DFT results

* α-GeSe, sheet, thickness of 2 layers: HSE06@PBE electron affinity χ 3.35 eV; vs lab value: GeSe (Pnma): electron affinity 4.27 eV (ionisation energy less the band gap)
* Bi2Sb2Se3STe2 in Pm: PBE+D3(BJ) volumetric mass density 6.910 g/cc, mean distance to the closest neighbouring atom 2.851 Å, cell length a 7.195 Å, cell parameter along the b axis 4.139 Å, c-axis lattice parameter 9.870 Å, angle β between the conventional lattice vectors a and c 104.2 deg
* ZrHfGe2O8 in I-4, bismuth on the germanium site (site 2 of 2), 1-in-4 replacement: DFT (PBEsol) total spin magnetic moment of the cell 0.912 μB, maximum local spin moment 0.177 μB
* WGeSi in I4mm, aluminum on the germanium site, doped with 20% aluminum: AM05 (remark: doubtful: the average over energy may be far from the value at the Fermi level itself, and can even change the other way) D(E) averaged from about 0.4 eV below to about 0.4 eV above EF 0.224 states/eV per atom
* PtTiSi2 in Pmn21: SevenNet-l3i5 (machine-learned potential) G_VRH 48.01 GPa, aggregate Young's modulus Y (VRH) 130.3 GPa
* GaAl3As2P2 in Pm: SevenNet-0 (machine-learned potential) Debye temperature from elastic constants 378.8 K
* α-quartz SiO2 in P3221, (0001) surface, 5.5 Å film: non-SCC DFTB (tight binding) surface energy per unit area 1.60 J/m²; vs lab value: SiO2 (quartz, P3121): mean surface energy 0.78 J/m² (powder)
* Al2Ga3P3As2 in R3m, (11-20) slab, 7.8 Å thick film: DFT (PBE) (remark: doubtful: it includes the strain energy of another functional's geometry) surface energy per unit area 0.70 J/m²
* AlGa2In2P5 in R3m, (11-20) slab, 7.9 Å thick film: DFT (PBEsol) electron affinity χ 4.16 eV
* Sn3HfSe8 in P2/m: DFT-LDA D(E) averaged from about 0.4 eV below to about 0.4 eV above EF 0.179 states/eV per atom
* GaIn3N2As2 in Fmm2: PET-OMat-S (machine-learned potential) G_VRH 33.18 GPa, aggregate Young's modulus Y (VRH) 86.92 GPa, highest Gamma-point phonon wavenumber of the calculated cell 462.6 cm^-1, energy of mixing ΔE_mix (reference states: Ga2NAs and In2NAs, both in space group P-4m2) 0.357 meV per atom, Poisson's ratio (Voigt–Reuss–Hill average) 0.310, HV (empirical estimate) 5.010 GPa
* BiAsO4 in P21/c: WC theoretical maximum gap around the Fermi energy 3.137 eV, theoretical energy separation between the highest filled and lowest empty states 3.137 eV
* NiAs-type CrTe, (10-10) slab, 10.5 Å thick film: DFT (PBEsol) mean distance to the closest neighbouring atom 2.748 Å, slab thickness d between the centres of the outermost atoms 9.395 Å, shortest interatomic distance 2.738 Å
* MgCd4HgSeS5 in Cm: r2SCAN meta-GGA effective mass of electrons 0.15 mₑ
* ZrO2 in P42/nmc, (100) surface, 5.4 Å film: MACE-MPA-0 (machine-learned potential) surface energy per unit area 1.49 J/m²; vs lab value: ZrO2 (tetragonal, P42/nmc): mean surface energy 0.9 J/m² (powder, nanostructure, surface enthalpy, nanocrystalline, area from XRD crystallite size, oxide melt solution calorimetry)
* CaSiGe in R3m, (11-20) surface, 9.7 Å film: r2SCAN meta-GGA surface energy per unit area 1.02 J/m²
* Zn2SSe in R3m, (11-20) surface, 5.9 Å film: HSE06 hybrid DFT electron affinity χ 3.31 eV
* WCu2S2Se2 in Fmm2: PBE+D3(BJ) volume per atom 21.6 A^3/atom
* MoWSe4 in Pmma: HSE06@PBE theoretical smallest valence-to-conduction band gap at the same k-point 1.501 eV; vs lab value: MoWSe4 (alloy, P63/mmc): smallest direct gap 1.56 eV (optical absorption at room temperature)
* CaMnAsBi in I-4m2, under +3% of biaxial strain in the (001) plane (on the ordered crystal's own axes): r²SCAN+rVV10 maximum local spin moment 4.021 μB
* TaHfC2 in R-3m, (11-20) slab, 6.3 Å thick film: DFT (PBE) (remark: doubtful: it includes the strain energy of another functional's geometry) surface energy per unit area 3.63 J/m²
* Al3NiCoIr in P4mm, neutral cobalt-site vacancy, supercell of 24 atoms: r2SCAN meta-GGA D(E) averaged from about 0.4 eV below to about 0.4 eV above EF 0.324 states/eV per atom, spin polarization ratio near the Fermi energy 3.30 %, total spin magnetic moment of the cell 2.077 μB, maximum local spin moment 0.703 μB
* TaTiGe2Si2 in F222: PET-OMat-S (machine-learned potential) bulk modulus B0 143 GPa
* SnTiSe4 in P2/m: DFT-LDA ΔEf -0.68 eV per atom